First-principles data

formula & space group & case & theory & remark & result & expt. \\
\hline
Se3 Ta1 Tl1 & Pnma & (010) facet, d_slab = 5.4 Å & hybrid DFT (HSE06) & - & mean NN distance 2.496 Å; film thickness (nucleus to nucleus) 6.921 Å; shortest nearest-neighbor distance 2.292 Å & - \\
Br1 O1 Sc1 & Pmmn & nanosheet, N = 2 layers & HSEsol & - & valence band maximum below the vacuum level 8.09 eV & - \\
Ir8 Rh1 & I4/mmm & (100) facet, d_slab = 16.2 Å & DFT (r2SCAN) & - & calculated electronic band gap 0.00 eV & - \\
Ag1 Au1 Mn1 & I4mm & (100) facet, d_slab = 8.3 Å & DFT (r2SCAN) & - & mean density of states in a window of roughly ±0.2 eV centred on EF 0.421 states/eV per atom; spin polarisation in the vicinity of the Fermi level -34.63 %; maximum site-projected spin moment 4.333 μB & - \\
Al1 Ga1 P2 & P3m1 & neutral H interstitial, 36 atoms per supercell, pure elements as reference & DFT (r2SCAN) & - & E_f 2.07 eV & - \\
Al2 Ga3 P3 Sb2 & Imm2 & (100) facet, d_slab = 6.1 Å & DFT (PBEsol) & - & valence band maximum below the vacuum level 5.20 eV & - \\
rock salt NpS & - & (001) facet, d_slab = 5.4 Å & DFT (r2SCAN) & - & mean density of states in a window of roughly ±0.2 eV centred on EF 0.562 states/eV per atom; spin polarisation in the vicinity of the Fermi level 1.85 %; maximum site-projected spin moment 3.990 μB & - \\
Au6 Pd2 Ta1 & C2/m & (100) facet, d_slab = 11.7 Å & DFT (PBEsol) & - & workfunction 4.76 eV & - \\
Nb4 S2 Se2 Ta1 & C2/m & (001) facet, d_slab = 20.8 Å & rev-vdW-DF2 & - & workfunction 4.32 eV & - \\
Al3 V5 & I4/mmm & - & DFT (PBEsol) & doubtful: the cell is unstable against strain in DFT & second-order elastic constant C11 167.2 GPa; second-order elastic constant C12 201.5 GPa; second-order elastic constant C13 115.6 GPa; second-order elastic constant C33 276.4 GPa; second-order elastic constant C44 98.36 GPa & - \\
Ga3 La2 Pt4 Zn1 & P-4m2 & - & hybrid DFT (HSE06) & - & mean density of states in a window of roughly ±0.4 eV centred on EF 0.550 states/eV per atom & - \\
TbCo3B2 & P6/mmm & - & DFT (r2SCAN) & - & mean density of states in a window of roughly ±0.4 eV centred on EF 0.562 states/eV per atom; spin polarisation in the vicinity of the Fermi level -38.43 %; maximum site-projected spin moment 6.014 μB & ordered moment 5.4 μB (for Tb, neutron scattering) \\
Au1 Cl1 I2 Rb4 & P2/m & - & revM11 & - & calculated largest energy gap near the Fermi level 7.658 eV; calculated E_gap (HOMO-LUMO) 7.658 eV & - \\
Ag1 Pd2 Sc1 & P4/mmm & neutral Pd antisite on the Ag site, 32 atoms per supercell, pure elements as reference & hybrid DFT (HSE06) & doubtful: it includes the strain energy of another functional's geometry & E_f -1.58 eV & - \\
Hf2 Ru1 Si2 & P4/mbm & neutral Hf vacancy, 30-atom supercell & DFT (r2SCAN) & - & mean density of states in a window of roughly ±0.4 eV centred on EF 0.400 states/eV per atom & - \\
rock salt SnSe & Fm-3m & P atom occupying a Se lattice site, 1 in every 16 substituted & DFT (r2SCAN) & - & lattice constant a 5.989 Å; mean distance between the dopant and its 6 nearest neighbours 2.861 Å; atomic volume change ΔΩ/Ω0 -1.634 % & - \\